First-principles data

compound	space group	case	method	remark	result	observed
Al8N4AsP3	Cm	under uniaxial strain of +2.25% in the [010] direction	OFR2	-	E(ε) − E(0) 4.523 meV per atom; σ (uniaxial, tension positive) 4.153 GPa	-
Cd4SSe2Te	I-42m	-	r²SCAN	-	cell parameter a 6.186 angstrom; lattice constant c 12.34 angstrom; calculated density 5.397 g/cc; mean nearest-neighbour distance 2.620 angstrom	-
Ta2Ir5RuGe4	I4/mmm	-	rev-vdW-DF2	doubtful: it includes the strain energy of another functional's geometry	ΔE_f -0.3 eV atom⁻¹	-
Y2Zn2Cu	C2/m	-	r²SCAN	without LO-TO splitting	top zone-centre optical mode 204 cm-1	-
CaIrO3-type magnesium metagermanate	-	(001) in-plane biaxial strain of +0.5%	MN15	-	calculated VBM–CBM gap 7.0 eV	unstrained MgGeO3 (Pbca): optical gap = 5.68 eV (polycrystal, 295 K, diffuse reflectance)
Al3N2As	Cmc21	-	r²SCAN	-	effective mass of electrons 0.35 mₑ	-
Y2ScAlN4	Pmm2	-	HSE	-	ΔE_f -1.6 eV atom⁻¹	-
Hf3PO	Cmcm	in the Hf3PN lattice	GGA-PBEsol	-	density of states N(E) averaged over approximately E_F ± 0.2 eV 0.535 states/eV per atom; G_H 92.72 GPa; isotropic Young's modulus in the Voigt–Reuss–Hill (VRH) scheme 238.3 GPa; Poisson's ratio from the Hill-averaged bulk and shear moduli 0.285; isotropic aggregate V_P 4.898 km s⁻¹; shear sound speed (polycrystalline) 2.685 km s⁻¹	-